{"formula": "CaAuZn", "sg": "Pnma", "xc": "r2SCAN+SOC", "DOS within ~0.4 eV of EF [states/eV per atom]": 0.494}
{"formula": "Mg-Ru-Cu compound Mg2RuCu", "sg": "P4/mmm, No. 123", "case": "(110) in-plane biaxial strain of +1%", "xc": "r2SCAN meta-GGA", "perpendicular strain ε⊥ along the (110) normal [%]": -0.811}
{"formula": "InAlB2N4", "sg": "P3m1", "xc": "GW (G0W0 from r2SCAN)", "optical absorption threshold at 10 per micron [eV]": 4.489, "reflectivity R(λ = 589 nm) [%]": 17.47, "optical constant n at 589 nm": 2.435, "extinction coefficient k at 589 nm": 0.050, "optical constant n at 193 nm": 2.559, "extinction coefficient k at 193 nm": 0.503}
{"formula": "C2H6N4Se2", "sg": "P21/c, No. 14", "case": "+1.5% biaxial (001) strain at constant perpendicular cell length", "xc": "r2SCAN meta-GGA", "electron band mass [m_0]": 3.36}
{"formula": "titanium vanadium tin sulfide TiVSn2S8", "sg": "P-3m1, No. 164", "case": "(0001) in-plane biaxial strain of -1.2%", "xc": "rVV10", "magnetization M [μB per atom]": 0.08}
{"formula": "Zr-Nb-Mn compound Zr2NbMn2", "sg": "Immm, No. 71", "xc": "PET-OMat-S (machine-learned potential)", "formation energy from the elements [eV per atom]": -0.07}
{"formula": "cubic SrRuO3", "sg": "Pm-3m", "xc": "HSE06 hybrid DFT", "magnetization M [μB per atom]": 0.40, "experiment": "SrRuO3 (orthorhombic): saturation moment per atom = 0.28 μB (low temperature)"}
{"formula": "Cs3FO4S", "sg": "P-43m, No. 215", "xc": "DFT (PBEsol)", "electron band mass [m_0]": 0.45}
{"formula": "Ta7Pd6", "sg": "R-3m", "xc": "r2SCAN meta-GGA", "density [g/cm3]": 14.77, "mean NN distance [Å]": 2.665, "lattice parameter a [Å]": 5.175, "lattice parameter c [Å]": 27.71, "average nearest-neighbor distance at the 12-coordinate Pd site [Å]": 2.803}
{"formula": "Bi4Ti3O12 (bismuth titanate)", "sg": "I4/mmm, No. 139", "case": "external pressure of 7.5 GPa", "xc": "r2SCAN0", "remark": "doubtful: the result may have an error that comes from the set-up or the analysis", "optical transition energy (median) [eV]": 8.328}
{"formula": "Sr2CuO2Cl2 (strontium copper oxychloride)", "sg": "I4/mmm, No. 139", "case": "uniaxial [110] strain of +1%", "xc": "DFT-LDA", "mean atomic volume [A^3/atom]": 16.4, "experiment": "unstrained Sr2CuO2Cl2 (I4/mmm): volume = 17.63 Å³/atom (diffraction)"}
{"formula": "Mn3Pd5", "sg": "P4/mmm", "case": "spins ferromagnetic", "xc": "BEEF-vdW", "remark": "doubtful: it includes the strain energy of another functional's geometry", "formation energy from the elements [eV per atom]": -0.23}
{"formula": "hafnium gallium carbide Hf2GaC", "sg": "R3m, No. 160", "xc": "PET-OMAD-S (machine-learned potential)", "lowest zone-center optical phonon frequency (negative if imaginary) [cm-1]": 94.02}
{"formula": "BrRhTe", "sg": "C2/m, No. 12", "xc": "RPA@r2SCAN", "formation energy from the elements [eV per atom]": -0.56}
{"formula": "Ce-Co-Zn compound Ce3Co2Zn2", "sg": "C2/m, No. 12", "case": "external pressure of 6 GPa", "xc": "SOGGA", "mean atomic volume [A^3/atom]": 17.3}
{"formula": "Mo2S2Se4Ti", "sg": "P3m1, No. 156", "case": "uniaxial [1-100] strain of -3%", "xc": "r2SCAN+D3(BJ)", "average lateral strain [%]": 0.627}
{"formula": "CuFe2IO6", "sg": "R3, No. 146", "xc": "DFT (PBEsol)", "remark": "not the ground state", "mean atomic volume [A^3/atom]": 11.3}
{"formula": "Sc-Co-Pb compound Sc5Co4Pb", "sg": "P4/mmm, No. 123", "xc": "DFT (PBEsol)", "remark": "without LO-TO splitting", "highest-frequency Γ mode without LO–TO splitting [cm-1]": 309}
{"formula": "strontium nickel oxide SrNi2O6", "sg": "P-31m, No. 162", "xc": "PET-OMat-S (machine-learned potential)", "bulk modulus [GPa]": 92}
{"formula": "C3H3BrN2S3", "sg": "P21/m, No. 11", "case": "(001) in-plane biaxial strain of -0.5%", "xc": "r2SCAN+D3(BJ)", "hole effective mass (harmonic mean over directions) [m_0]": 2.501}
{"formula": "Ag3BaGa4PdSr", "sg": "I212121, No. 24", "case": "uniaxial [001] strain of +4.5%", "xc": "HSE06 hybrid DFT", "mean atomic volume [A^3/atom]": 22.7}
{"formula": "Pt2Zn4GaSi", "sg": "P-6m2", "xc": "PET-OMAD-S (machine-learned potential)", "mean atomic volume [A^3/atom]": 15.2}
{"formula": "rubidium ruthenium oxide RbRuO2", "sg": "C2/c, No. 15", "case": "external pressure of 1.5 GPa", "xc": "HLE17", "magnetization M [μB per atom]": 0.25}
{"formula": "Fe-Pd compound Fe2Pd3", "sg": "Cmcm, No. 63", "case": "parallel magnetic moments", "xc": "DFT-LDA", "DOS within ~0.4 eV of EF [states/eV per atom]": 0.920, "spin polarization near the Fermi level [%]": -54.80, "largest on-site spin moment [Bohr magnetons]": 2.858}
{"formula": "Pb3S4Se2Sn3", "sg": "C2/m, No. 12", "xc": "HSE06 hybrid DFT", "remark": "doubtful: it includes the strain energy of another functional's geometry", "formation energy from the elements [eV per atom]": -0.45}
{"formula": "La-Ru-Pb compound LaRuPb", "sg": "P4/nmm, No. 129", "case": "in the LaRuGe lattice", "xc": "r2SCAN meta-GGA", "mean NN distance [Å]": 2.806, "average nearest-neighbor distance at the 4-coordinate Pb site [Å]": 2.681}
{"formula": "MgNa2S3SeZr", "sg": "Pm, No. 6", "xc": "DFT (PBEsol)", "remark": "without LO-TO splitting", "highest-frequency Γ mode without LO–TO splitting [cm-1]": 320}
{"formula": "C5H4F2OS2", "sg": "C2/c, No. 15", "xc": "HSE06+D3(BJ)", "formation energy from the elements [eV per atom]": -0.45}
{"formula": "hcp ruthenium metal", "sg": "P63/mmc, No. 194", "xc": "DFT-LDA", "mean atomic volume [A^3/atom]": 13.1, "experiment": "volume = 13.57 Å³/atom (diffraction)"}
{"formula": "Rb-Mg-Bi compound RbMg4Bi3", "sg": "P4/mmm, No. 123", "xc": "PBEsol+D3(BJ)", "computed minimum vertical band gap [eV]": 0.559}
{"formula": "magnesium indium oxide Mg2In2O5", "sg": "P63/mmc, No. 194", "xc": "DFT-LDA", "electron band mass [m_0]": 0.24}
{"formula": "ZnTe", "sg": "P42/mnm", "case": "+1.5% shear strain between [110] and [001]", "xc": "HSE06 hybrid DFT", "mean NN distance [Å]": 2.636, "shortest Te nearest-neighbour distance [Å]": 2.633, "maximum first-shell bond length around tellurium [Å]": 2.694}